{"compound": "Ag₂AlGaSe₄", "space_group": "No. 82", "method": "DFT (PBEsol)", "bulk elastic modulus [GPa]": 61}
{"compound": "diamond cubic Si", "space_group": "Fd-3m", "measured": "bulk modulus = 99 GPa (experimental reference value)", "method": "r2SCAN meta-GGA", "bulk elastic modulus [GPa]": 96}
{"compound": "Nb₃Co₃Ni₅", "space_group": "No. 8", "method": "MACE-MPA-0 (machine-learned potential)", "bulk elastic modulus [GPa]": 224}
{"compound": "Ge₂TeSe", "space_group": "No. 6", "measured": "Ge2TeSe (alloy, R3m): bulk modulus = 43 GPa (synchrotron powder XRD in a diamond anvil cell)", "method": "DFT (PBEsol)", "bulk elastic modulus [GPa]": 45}